Simulation summary

When ordered Ta₀.₅Nb₁.₅CN (Pm, No. 6) is calculated with r²SCAN, the volume is 11 Å^3/atom.
We ran MACE-MPA-0+D3(BJ) (machine-learned potential) on calcium hexaboride (CaB₆) (Pm-3m, No. 221) (-2.25% uniaxial strain along [001]) and found that its volume is 10 Å^3/atom. As measured, unstrained CaB6 (Pm-3m) has a volume of 10.21 Å³/atom (diffraction).
When ordered Mg₃P₀.₅As₁.₅ (R-3m, No. 166) is calculated with DFT-LDA, the volume is 23 Å^3/atom.
We ran r2SCAN+D3(BJ) on trigonal tellurium (P3₁21, No. 152) (at 6 GPa) and found that its volume is 29 Å^3/atom. In experiments on Te (P3121) at ambient pressure, the volume is 34.00 Å³/atom (diffraction).
We ran PET-OMat-S (machine-learned potential) on NaKMnF4 (I4mm) and found that its volume is 16 Å^3/atom.
We ran GGA-PBE on K₂Hg₃Ge₂S₈ (C2, No. 5) and found that its volume is 28 Å^3/atom. As measured, it has a volume of 25.76 Å³/atom (293 K, diffraction).
We ran GGA-PBEsol on ordered Cd₀.₈Hg₀.₂S (P3m1, No. 156) (-0.8% uniaxial strain along [0001]) and found that its volume is 25 Å^3/atom.
We ran PBEsol+D3 on ordered In₀.₅Ga₀.₅Sb (P3m1, No. 156) and found that its volume is 31 Å^3/atom.
We ran PET-OMAD-S+D3(BJ) (machine-learned potential) on AlB₇N₈ (Fmm2, No. 42) (at 2 GPa) and found that its volume is 9 Å^3/atom.
When Li2CuIn (Fm-3m) is calculated with r²SCAN, the volume is 15 Å^3/atom.
When GaAlO₃ (R3c, No. 161) (-2% uniaxial strain along [0001]) is calculated with GGA-PBEsol, the volume is 9 Å^3/atom.
We ran PET-MAD-S 1.6 (machine-learned potential) on wurtzite gallium phosphide (P6₃mc, No. 186) (+1.5% biaxial strain in the (11-20) plane) and found that its volume is 21 Å^3/atom. In the lab, unstrained GaP (F-43m) shows a volume of 20.24 Å³/atom (diffraction).
We ran PET-OMat-S (machine-learned potential) on Os₃NiSb₃As₅ (Pm, No. 6) (-2% biaxial strain in the (001) plane) and found that its volume is 18 Å^3/atom.
When TiNbN2 (C2/m) (-0.8% uniaxial strain along [100]) is calculated with DFT-LDA, the volume is 10 Å^3/atom.
We ran SevenNet-l3i5 (machine-learned potential) on Sr2HfPbO6 (I4/m) and found that its volume is 15 Å^3/atom.
We ran PET-OMat-S (machine-learned potential) on ordered Hg₀.₅Zn₀.₅Te (P-4m2, No. 115) (-3% uniaxial strain along [001]) and found that its volume is 33 Å^3/atom.